DFT results

Task: estimate the SCAN result for AgInTe2 (I-42d, No. 122).
Answer: E_form -0.31 eV per atom
In experiments on it, the formation enthalpy is -115 kJ/mol (at 298 K, by electromotive force measurements).